DFT results

With HSE06, we obtain for zinc blende Si0.5Ge0.5 [F-43m, #216] an atomic volume of 21.4 A^3/atom.

With rev-vdW-DF2, we obtain for rhombohedral FrRb2Ag3As2 [R-3m, #166] an atomic volume of 30.6 A^3/atom.

Calculations on tetragonal V3Nb5 [P4/mmm, #123] with OFR2 yield an atomic volume of 16.0 A^3/atom.

Calculations on cubic ZnCo3N [Pm-3m, #221] with PBEsol yield an atomic volume of 10.0 A^3/atom.

Calculations on monoclinic Cs2CaZn2Se3S [Cm, #8] with r²SCAN+rVV10 yield an atomic volume of 28.3 A^3/atom.

Calculations on CaMgPd2Si2 [P-3m1] with PET-OMAD-S (machine-learned potential) yield an atomic volume of 17.8 A^3/atom.

With CHGNet 0.3.0 (machine-learned potential), we obtain for orthorhombic ordered Hf0.5Zr0.25Ti0.25O2 [Cmm2, #35] (-1.2% biaxial strain in the (001) plane) an atomic volume of 12.2 A^3/atom.

With PBEsol, we obtain for cubic LiScAuAl [F-43m, #216] an atomic volume of 16.1 A^3/atom.

With SG4, we obtain for Li2GeSe3 [Imm2] an atomic volume of 23.1 A^3/atom.

With N12, we obtain for tetragonal CdSc2S4 [P-42m, #111] an atomic volume of 25.8 A^3/atom.

Calculations on laitakarite (Bi4Se3) (-1.5% uniaxial strain along [1-100]) with rVV10 yield an atomic volume of 31.8 A^3/atom. In the lab, unstrained Bi4Se3 (R-3m) shows a volume of 30.08 Å³/atom (diffraction).

With vdW-DF3-opt2, we obtain for orthorhombic Ga2Se2Te [Immm, #71] an atomic volume of 24.2 A^3/atom. In the lab, Ga2Se2Te (I41md) shows a volume of 28.26 Å³/atom (diffraction).

Calculations on anatase titanium(IV) oxide [I4_1/amd, #141] (+1.6% uniaxial strain along [001]) with HSE06 yield an atomic volume of 11.4 A^3/atom. In experiments on unstrained TiO2 (I41/amd), the volume is 11.37 Å³/atom (298 K, diffraction).

Calculations on monoclinic ordered ZnSiP0.5As1.5 [C2, #5] (+2% biaxial strain in the (001) plane) with PBEsol yield an atomic volume of 21.1 A^3/atom.

Calculations on orthorhombic palladium(IV) fluoride (PdF4) [Fdd2, #43] (+1.6% biaxial strain in the (001) plane) with MACE-MPA-0+D3(BJ) (machine-learned potential) yield an atomic volume of 13.6 A^3/atom. As measured, unstrained PdF4 (Fdd2) has a volume of 12.57 Å³/atom (diffraction).

With r2SCAN, we obtain for rhombohedral Ba3Sb2O8 [R-3m, #166] (-2.4% biaxial strain in the (0001) plane) an atomic volume of 17.0 A^3/atom.